Simulation summary

crystal, space group, system, experiment, functional, average volume per atom [Å^3/atom]
Sc₃SeSiTe, Imm2, -, -, r2SCAN+SOC, 22.2
AgF, P6₃/mmc, (0001) in-plane biaxial strain of -1.2%, unstrained AgF (Fm-3m): volume = 14.89 Å³/atom (diffraction), PET-OMat-S (machine-learned potential), 15.0
Ag₄Ga₂ScZr, P-6m2, -, -, r2SCAN+SOC, 18.7
L10 IrTi, -, -, volume = 15.21 Å³/atom (diffraction), MACE-MPA-0 (machine-learned potential), 14.9
MgPO3, R-3, -, -, SevenNet-0 (machine-learned potential), 9.7
B₂F₈Mg, C2/m, -, -, rVV10, 11.6
InGeS3, P-31m, -, -, PET-MAD-S 1.6+D3(BJ) (machine-learned potential), 22.8
Ca₅O₆Sr, C2/m, (001) in-plane biaxial strain of -1%, -, DFT-PBEsol, 13.9
AuB, P4/nmm, -, -, DFT-r2SCAN, 12.4
BeTe₃Zn₂, Imm2, -, -, DFT-r2SCAN, 26.5
ordered Cd₀.₇₅Hg₀.₂₅Te, R3m, +1.5% uniaxial deformation along [1-100], -, PET-OMat-S (machine-learned potential), 36.7
YHfInGa, F-43m, -, -, DFT-PBEsol, 21.6
Ba₂SrZn, Cmm2, -, -, HISS+SOC, 48.6
ordered CdSiP₀.₅Sb₀.₅As, C2, +1% uniaxial deformation along [010], -, DFT (LDA), 23.7
ordered Ga₀.₁₂₅Al₀.₈₇₅Sb, P3m1, -, -, DFT-r2SCAN, 29.4
As₂B₃Sb, P3m1, -, -, SCAN, 15.1
ordered AgAlS₀.₅Te₀.₅Se, C2, -, -, DFT-HSE06, 25.3
AgGa₂Pt₂, P-3m1, -, -, DFT-PBEsol, 16.9
ordered Hf₀.₂₅Zr₀.₂₅Ti₀.₅Si, Pm, -, -, PET-OMat-S (machine-learned potential), 16.2
C₄HfSiTi₂, P3m1, -, -, DFT-PBEsol, 12.8
NiSnO3, R-3, -2.25% uniaxial strain along [11-20], -, vdW-DF2, 12.3
CHf₂N₃Zr₂, Pmmm, -, -, PET-MAD-S 1.6 (machine-learned potential), 12.1
C₂Sc, P6/mmm, -, -, DFT-r2SCAN, 8.4
NaSe₂Tl, R-3m, -, -, PBEsol+D3, 24.0